Calculated properties

monoclinic ordered W0.75Mo0.25Te0.25Se1.75 (Pm) (+1.5% isotropic strain within the (001) plane) was studied in PBE+D3(BJ), where its distance from selenium to the furthest atom in its first coordination sphere equals 2.683 angstrom and its out-of-plane strain normal to (001) equals -1.465 %. tetragonal Al1 As2 Y1 (P4/mmm) was studied in PBEsol (remark: without LO-TO splitting), where its highest optical phonon frequency at Γ equals 238 cm⁻¹. tetragonal Au1 Cu1 O8 Re2 (I-4) was studied in PBEsol, where its V/N equals 13.1 Å3/atom. orthorhombic Al1 Ga6 Sb7 (Imm2) (+0.5% isotropic strain within the (001) plane) was studied in MACE-MPA-0 (machine-learned potential), where its E_strained − E_unstrained equals 0.305 meV/atom and its direction-averaged in-plane stress σip (positive for tension) equals 0.325 GPa. Within HSE06@PBE, tetragonal aluminum niobate (AlNbO4) (P-4m2) is found to have a calculated direct gap Eg,dir of 4.240 eV. Within PBEsol+D3, 6H-zinc sulfide is found to have a V/N of 19.1 Å3/atom. As measured, ZnS (4-layer polytype, P63mc) has a volume of 19.81 Å³/atom (diffraction). Within MS2, VTaC2 (P-6m2) is found to have an E_form of -0.34 eV per atom. Within PBEsol, monoclinic As1 Nb1 P3 W1 (Cm) (+2.4% isotropic strain within the (001) plane) is found to have an a-axis length of 9.002 angstrom, a unit cell dimension b of 3.299 angstrom, a cell length c of 7.465 angstrom, a crystal density of 7.722 g/cc, an average nearest-neighbor distance ⟨dNN⟩ of 2.467 angstrom and a shortest As–X distance (X in the first shell) of 2.609 angstrom. trigonal Nb1 S2 Se2 W1 (P3m1) (+2.4% (0001) biaxial strain, out-of-plane dimension fixed) was studied in PBE+D3(BJ), where its DOS near EF (about ±0.2 eV) equals 0.490 states/eV per atom. monoclinic Al1 Co2 Cu1 O4 (C2/m) (+1% isotropic strain within the (001) plane) was studied in PBE, where its V/N equals 10.4 Å3/atom. tetragonal sodium zinc antimonide (NaZnSb) (P4/nmm) was studied in PBE, where its V/N equals 25.1 Å3/atom. As measured, it has a volume of 24.61 Å³/atom (diffraction). tetragonal O6 Pb1 Sr2 Ti1 (P4mm) was studied in SevenNet-0 (machine-learned potential) (remark: doubtful: it relaxed to a cell whose proportions differ from the given one's by over 8%), where its V/N equals 15.4 Å3/atom. monoclinic Pt1 Re1 S4 (P2/m) (external pressure of 2 GPa) was studied in rev-vdW-DF2, where its DOS near EF (about ±0.2 eV) equals 0.537 states/eV per atom. Within MACE-MPA-0 (machine-learned potential), rhombohedral Ga1 O3 Y1 (R3c) is found to have a V/N of 11.8 Å3/atom. A nanosheet of ordered SnS1.5Se0.5 was studied in PBEsol, where its electron band mass equals 0.35 mₑ. Within PBE, rhombohedral ordered Cd0.5Zn0.5Se (R-3m) is found to have a V/N of 21.5 Å3/atom.